Simulation summary

According to r2SCANh, Sr24Ti7GeO40 in I-4m2 has an E_form of -3.15 eV/atom.
According to r2SCAN+U, BaNpO4 in Pbcm has an E_form of -3.23 eV/atom.
According to r2SCAN+D4, Gd2SeBr2 in R-3m has an E_form of -2.00 eV/atom.
According to SCAN, YSc3O6 in P21/m has an E_form of -3.86 eV/atom.
At the HSE06+D3 level, monoclinic ZnWO4 shows an E_form of -1.94 eV/atom. As measured, it has a formation enthalpy of -1231 kJ/mol (298 K, Kubaschewski's thermochemical tables).
According to r2SCAN+rVV10, TlEr3Te2 in C2/m has an E_form of -1.19 eV/atom.
According to DFT-r2SCAN, CaPd5Ge2 in Immm has an E_form of -0.63 eV/atom.
At the DFT-HSE06 level, Ba3Y2O6 in I4/mmm shows an E_form of -3.05 eV/atom.
According to r2SCAN+rVV10, FeNbSe3 in P2_1/m has an E_form of -0.73 eV/atom.
At the r2SCAN+rVV10 level, BaHfN2 in P4/nmm shows an E_form of -1.64 eV/atom.
According to DFT-PBEsol, HfCr2 in Fd-3m has an E_form of -0.10 eV/atom.
At the r2SCAN+rVV10 level, AgCuZnSnS4 in I-4 shows an E_form of -0.52 eV/atom.
At the r2SCAN+rVV10 level, Mg2CdS3 in Cmc2_1 shows an E_form of -1.37 eV/atom.
According to r2SCAN+rVV10, MnIn24Si11S36 in P1 has an E_form of -0.58 eV/atom.
According to DFT-r2SCAN, Mg17Al12 in I-43m has an E_form of -0.02 eV/atom. As measured, it has a formation enthalpy of -110 kJ/mol, or -0.039 eV/atom (α-Mn type).
At the OFR2 level, Fe5Ir3 in Cmmm shows an E_form of -0.02 eV/atom.